Simulation summary

We ran GGA-PBE on orthorhombic CuAlSiSe4 (Ama2, orthorhombic) and found that its formation energy from the elements is -0.40 eV atom⁻¹. We ran GGA-PBEsol on monoclinic Pb4Zn2SeTe5 (Pm, monoclinic) (remark: doubtful: it includes the strain energy of another functional's geometry) and found that its formation energy from the elements is -0.27 eV atom⁻¹. We ran SevenNet-l3i5 (machine-learned potential) on ilmenite-type magnesium metastannate (R-3, rhombohedral) and found that its formation energy from the elements is -2.08 eV atom⁻¹. In experiments on NbNi3 (Pmmn), the formation enthalpy is -130 kJ/mol (give or take 0.049, by calorimetry). We ran SevenNet-l3i5 (machine-learned potential) on gamma''-NbNi3 (I4/mmm) and found that its formation energy from the elements is -0.30 eV atom⁻¹. We ran SevenNet-l3i5 (machine-learned potential) on VMoCo2Si2 (P-4m2) and found that its formation energy from the elements is -0.36 eV atom⁻¹. We ran LAK on rhombohedral Mg2GeSiO6 (R3, rhombohedral) (remark: doubtful: it includes the strain energy of another functional's geometry) and found that its formation energy from the elements is -2.69 eV atom⁻¹. We ran r2SCAN meta-GGA on tetragonal Fe2Pt3Pd3 (P-4m2, tetragonal) (remark: doubtful: it includes the strain energy of another functional's geometry) and found that its formation energy from the elements is -0.23 eV atom⁻¹. When a two-dimensional structure of ZrSSe is calculated with GGA-PBE (remark: doubtful: it includes the strain energy of another functional's geometry), the formation energy from the elements is -1.43 eV atom⁻¹.